Computed values

When AlBiGaP (Cc) is calculated with r2SCAN meta-GGA, the lowest optical phonon at the zone centre (negative if imaginary) is 59.28 cm⁻¹.
When NiAlGe (nickel aluminum germanide) (F$\bar{4}$3m) is calculated with HSEsol, the lowest optical phonon at the zone centre (negative if imaginary) is 218.4 cm⁻¹.
When AgAuTe$_2$ (silver gold telluride) (C2/m) is calculated with r2SCAN meta-GGA, the volume is 27.4 Å³ per atom.
We ran HSE12s on Al$_4$As$_4$B$_3$P$_3$ (R3m) and found that its calculated band gap is 1.23 eV.
We ran MACE-MPA-0 (machine-learned potential) on SrAuO$_2$ (strontium gold oxide) (C2/m) and found that its volume is 16.3 Å³ per atom.
We ran r2SCAN meta-GGA on CuFSSr (P4/nmm) and found that its lattice constant a is 3.935 Å, its lattice constant c is 8.662 Å, its density is 5.008 g/cm³ and its mean distance to the nearest neighbour is 2.431 Å. In experiments on it, a = 3.956, c = 8.659 Å (diffraction).
When Zr$_2$NbVW$_2$ intermetallic (C2/m) is calculated with optB86b-vdW, the density of states within about 0.4 eV of the Fermi level is 1.162 states/eV per atom.
We ran DFT-LDA on AuInSb$_2$ (gold indium antimonide) (Pmm2) and found that its volume is 22.8 Å³ per atom.
When FeCuN (iron copper nitride) (P4/nmm) (at 12 GPa) is calculated with r²SCAN+SOC, the magnetic moment is 1.13 μB per atom.
We ran DFT (PBEsol) on ZrCoBi intermetallic (F$\bar{4}$3m) and found that its lowest optical phonon at the zone centre (negative if imaginary) is 178.9 cm⁻¹, its mean lattice thermal conductivity at 300 K is 17.75 W/(m K) and its mean lattice thermal conductivity at 300 K with a single isotope of each element is 18.09 W/(m K). In experiments on it, the thermal conductivity is 8.9 W/(m K) (polycrystal, 295 K, less the electrons' part, laser flash).
We ran HSE06 hybrid DFT on nickel(II) tungstate (NiWO$_4$) (P2/c) ((100) biaxial strain, ε$_∥$ = +3%, ε$_⊥$ = 0) (remark: not the ground state; without LO-TO splitting) and found that its highest zone-center phonon is 884 cm⁻¹. Measurements on unstrained NiWO4 (monoclinic wolframite, P2/c) find a highest zone-centre phonon of 892 cm⁻¹ (single crystal, 300 K, polarized Raman scattering).
We ran PET-OMat-S (machine-learned potential) on YIn$_4$As$_5$ (yttrium indium arsenide) (I$\bar{4}$m2) and found that its shear modulus (Hill average) is 12.27 GPa, its Young's modulus (Hill average) is 33.93 GPa, its elastic constant C11 is 80.64 GPa, its elastic constant C12 is 23.04 GPa, its elastic constant C13 is 38.71 GPa and its elastic constant C33 is 69.68 GPa.
When CGe$_2$NbPb$_2$ (I$\bar{4}$m2) is calculated with HSE06 hybrid DFT, the density of states within about 0.2 eV of the Fermi level is 0.403 states/eV per atom.
When In5P4As (Imm2) is calculated with DFT (PBEsol), the bulk modulus is 64 GPa.
We ran DFT (PBEsol) on Al$_4$Si (aluminum silicide) (I4/m) and found that its volume is 15.7 Å³ per atom.
When Ga$_3$GeMg$_6$Si$_2$ (C2) ((001)-plane biaxial strain: -0.8%) is calculated with PET-OMAD-S (machine-learned potential) (remark: without LO-TO splitting), the highest zone-center phonon is 327 cm⁻¹.
We ran r2SCAN meta-GGA on LaLu$_3$O$_6$ (lanthanum lutetium oxide) (Pmn2$_1$) ((100)-plane biaxial strain: +2%) and found that its lattice constant a is 3.263 Å, its lattice constant b is 6.085 Å, its lattice constant c is 13.42 Å, its density is 9.470 g/cm³, its mean distance to the nearest neighbour is 2.271 Å and its shortest distance from O to its first shell of neighbours is 2.166 Å.
We ran vdW-DF2 on AsBaO$_3$ (Fm$\bar{3}$m) (remark: doubtful: the gap is so narrow that the bands may be inverted) and found that its electron effective mass is 0.23 electron masses.
We ran DFT (PBEsol) on TlNaTeBr4Cl2 (C2) and found that its volume is 34.0 Å³ per atom.
When ordered Sn$_{0.25}$Si$_{0.75}$O$_2$ (Pmmm) (constrained to the GeSi$_3$O$_8$ lattice) is calculated with B3LYP, the calculated smallest direct gap is 6.719 eV.
We ran HSE06 hybrid DFT on Br$_4$CsOTa (C2) and found that its calculated band gap is 3.42 eV.
We ran r²SCAN+D3(BJ) on As$_2$PSc$_6$Se$_3$ (C2/m) (ε_[100] = +2.4%, uniaxial) and found that its density of states within about 0.4 eV of the Fermi level is 0.395 states/eV per atom, its energy relative to the unstrained cell is 5.384 meV/atom and its uniaxial stress, positive in tension is 3.624 GPa.
When Sr2HfO4 (Pbam) is calculated with MACE-MPA-0 (machine-learned potential), the volume is 15.2 Å³ per atom.
We ran HSE06 hybrid DFT on ordered Mg$_{0.25}$Cd$_{0.75}$Te$_{0.5}$S$_{0.25}$Se$_{0.25}$ (Pm) (remark: doubtful: it includes the strain energy of another functional's geometry) and found that its energy of mixing from MgCd3S3Se and MgCd3Te3Se in the Pm structure is 4.336 meV/atom.